Simulation summary

Calculations on C12H10Br2FeN2O6 (P2_1/c, monoclinic) with r2SCAN+rVV10 yield a m_e* of 7.20 mₑ. Calculations on the Y-Mg-Zn compound YMg7Zn5 (Imm2, orthorhombic) with DFT (r2SCAN) yield a plasma frequency ω_p of 4.65 eV, an rms Fermi velocity ⟨v_F²⟩^(1/2) of 7.55 ×10⁵ m/s, a figure of merit ρ_0λ of 18.8 ×10⁻¹⁶ Ω m², a minimum plasma frequency of 3.97 eV, a maximum Drude plasma frequency of 5.77 eV and a ρλ product along the best axis of 13.3 ×10⁻¹⁶ Ω m². With r2SCAN+rVV10, we obtain for the sodium gallium iodide NaGa4I5 (I4/m, tetragonal) a m* of holes parallel to the (001) plane of 0.65 mₑ and a m*_h,∥c of 0.31 mₑ. With DFT (r2SCAN), we obtain for the Sr-Ca-La compound SrCa6La (C2/m, monoclinic) a formation energy per atom of 0.04 eV atom⁻¹. Calculations on AlPSeS3 (P1, triclinic) with DFT (r2SCAN) yield a B/G of 1.49, a longitudinal sound velocity v_L of 4.23 km s⁻¹, a shear sound velocity of 2.52 km s⁻¹, an average elastic wave velocity v_m of 2.79 km s⁻¹, a T_D of 289 K and a lower limit of lattice thermal conductivity of 0.62 W/(m K). Calculations on the niobium sulfide NbS (Pnma, orthorhombic) with DFT (r2SCAN) yield a volume per atom of 16.0 Å^3/atom. In experiments on NbS (P-6m2), the volume is 15.55 Å³/atom (diffraction). Calculations on FeTa2Se6 (C2/m) with r2SCAN+rVV10 yield a largest magnetic moment from the spin density integrated over an atomic sphere of 2.55 μ_B. With DFT (r2SCAN), we obtain for Ta3SiS6 (P6_3/mcm, hexagonal) a product of resistivity and electron mean free path along the least favourable axis of 155 ×10⁻¹⁶ Ω m². Calculations on the Co-Ru compound Co7Ru (Fm-3m, cubic) with DFT (r2SCAN) yield a L* (CIELAB colour) of 84, an a* of -2, a yellowness (b*) of 4 and a C* (CIELAB color) of 4. With hybrid DFT (HSE06), we obtain for Rb3AgMg2Br9 (P-3m1) a largest absolute integrated magnetization in any Ag atomic sphere of 0.26 μ_B. With DFT (r2SCAN), we obtain for the Ca-Mg-Pd compound Ca3MgPd4 (P4/mmm, tetragonal) a principal component of the electric field gradient at the magnesium site of 0.23 ×10²¹ V/m², an electric field gradient asymmetry η at the magnesium nucleus of 0.00, an absolute value of eQV_zz/h at the magnesium nucleus of 1.11 MHz and a highest Mg NQR frequency of 0.333 MHz. Calculations on the Ta-Nb-In compound TaNb4In (C2/m, monoclinic) with DFT (r2SCAN) yield an absolute value of eQV_zz/h at the indium nucleus of 71.0 MHz and a highest In NQR frequency of 11.7 MHz.